Computed values

HISS predicts that Cd$_2$MgO$_5$Zn$_2$ [R3m] (+2% (10-10) biaxial strain) has a theoretical band gap of 2.54 eV.

DFT (PBEsol) gives Cd$_4$Mg$_2$SSe$_4$Te [C2/m] (-2.25% equibiaxial strain in (001), other strain components zero) a strain energy of 11.34 meV per atom and a mean in-plane stress σ$_∥$ (positive = tensile) of -3.853 GPa.

DFT (LDA) predicts that kesterite Cu$_2$NiS$_4$Sn has a net magnetization of 0.12 μ_B/atom.

DFT (r2SCAN) gives tetragonal perovskite KNbO$_3$ (under uniaxial strain of -2% in the [001] direction) a volume of 12.8 Å3/atom. Experiment gives unstrained KNbO3 (P4mm) a volume of 12.98 Å³/atom (diffraction).

r²SCAN+D3(BJ) predicts that Be$_4$OTe$_3$ [P-43m] (remark: doubtful: it includes the strain energy of another functional's geometry) has a mixing energy relative to BeTe and BeO in the F-43m structure of 420.5 meV per atom.

DFT (PBEsol) gives InNbO4 [Pnc2] (+2.4% biaxial strain in the (001) plane) (remark: without LO-TO splitting) a highest phonon wavenumber at q = 0 (without LO–TO splitting) of 800 cm⁻¹. Experiment gives unstrained InNbO4 (P2/c) a highest zone-centre phonon of 817 cm⁻¹ (powder, Raman spectroscopy).

SevenNet-0 (machine-learned potential) predicts that Ti$_2$W [I4/mmm] has a lowest optical phonon frequency at Γ (imaginary shown as negative) of 106.4 cm⁻¹.

hybrid DFT (HSE06) predicts that Au$_4$BaPt [Cmmm] (remark: without LO-TO splitting) has a highest phonon wavenumber at q = 0 (without LO–TO splitting) of 169 cm⁻¹.

PET-OMAD-S (machine-learned potential) predicts that A15 GeV$_3$ (under uniaxial strain of -1% in the [001] direction) has a strain energy of 0.845 meV per atom and a uniaxial stress (tension positive) of -2.139 GPa.

r²SCAN+rVV10+SOC predicts that PtS$_3$TeZr [P3m1] (at the lattice parameters of ZrHfS$_3$Te) has a density of states within about 0.2 eV of the Fermi energy of 0.235 states/eV per atom.

r²SCAN+D3(BJ)-ATM gives Bi$_2$O$_6$ZnZr [R3] an electron effective mass of 0.67 m_0.

vdW-DF-cx predicts that Ba3SnN [Pm-3m] has a density of states within about 0.2 eV of the Fermi energy of 1.417 states/eV per atom.